ordered Si0.5Ge0.5 (space group Amm2, No. 38) by PBEsol → V/N 21.3 A^3/atom
nine-layer rhombohedral barium ruthenium trioxide, uniaxial [11-20] strain of -3.6% by PET-OMat-S (machine-learned potential) → V/N 14.0 A^3/atom [measured: unstrained BaRuO3 (R-3m): volume = 13.78 Å³/atom (diffraction)]
TaCu (space group Pnma, No. 62) by PET-OMat-S (machine-learned potential) → V/N 15.1 A^3/atom
Al2GaPO7 (space group Cm, No. 8) by SevenNet-0 (machine-learned potential) → V/N 10.8 A^3/atom
Ta2ZrN3 (space group Ima2) by PBEsol → V/N 11.8 A^3/atom
Ga2SiS (space group I-42d), -1% uniaxial strain along [100] by PET-OMat-S (machine-learned potential) → V/N 22.2 A^3/atom
CsRbSrSe2O8 (space group R3m, No. 160) by SevenNet-l3i5 (machine-learned potential) → V/N 18.2 A^3/atom
BeZnCd4S6 (space group Cm, No. 8) by HSE06 → V/N 22.2 A^3/atom
Sr2IrRhN2 (space group Pmmm, No. 47) by rMS-RPBEl → V/N 19.0 A^3/atom
CdZn2O3 (space group P3m1, No. 156) by TM → V/N 13.3 A^3/atom
La2AgAu (space group R3m) by WC → V/N 29.4 A^3/atom
Nb5Hf (space group C2/m, No. 12), uniaxial [100] strain of -1% by PBEsol → V/N 18.1 A^3/atom
ZnBeSe2 (space group I-42d, No. 122) by CHGNet 0.3.0 (machine-learned potential) → V/N 20.0 A^3/atom
Cd2Hg2ZnS5 (space group Imm2) by MS-PBEl (remark: doubtful: the cell isn't fully relaxed) → V/N 24.9 A^3/atom
Al3Se2S2 (space group C2/m, No. 12) by r2SCAN → V/N 19.0 A^3/atom
zinc molybdenum oxide (ZnMoO4) (space group I41/a, No. 88) by vdW-DF3-opt2 → V/N 11.2 A^3/atom [measured: ZnMoO4 (P-1): volume = 14.27 Å³/atom (diffraction)]